1. NiPdTe₄ (P2/m, No. 10): PBE+D3(BJ) average volume per atom 22.8 A^3/atom
2. Mn₄ZnCoO₈ (F4̄3m, No. 216): PBE+U unit-cell parameter a 8.572 Å
3. 4H-SiC, -0.5% equibiaxial strain in (101̄0): Tersoff (force field) average volume per atom 10.0 A^3/atom; vs measured: unstrained SiC (R3m): volume 10.34 Å³/atom (diffraction)
4. Ge₃Si₇ (Imm2, No. 44): rVV10 (remark: doubtful: it includes the strain energy of another functional's geometry) ΔHf 0.04 eV per atom
5. CoRhAl (P3m1): DFT (PBEsol) average volume per atom 12.6 A^3/atom
6. TaVSi₄ (Amm2, No. 38): SevenNet-l3i5 (machine-learned potential) lowest q = 0 optical phonon frequency ν_opt (minus sign if imaginary) 74.92 cm⁻¹
7. Al₃GaN₄ (P3m1, No. 156), -1.5% equibiaxial strain in (0001): DFT (PBEsol) unit-cell parameter a 3.083 Å, cell parameter along the c axis 10.16 Å, crystal density 4.103 g/cm3, mean nearest-neighbour distance 1.887 Å, distance from nitrogen to the closest atom in its first coordination shell 1.880 Å, maximum distance from N to its first-shell neighbors 1.957 Å
8. BiAlPb₂O₆ (Fm3̄m, No. 225): GLLB-SC (remark: doubtful: the differences between the cells may be largely numerical noise or rounding) harmonic mean of the directional hole effective masses 0.742 m_e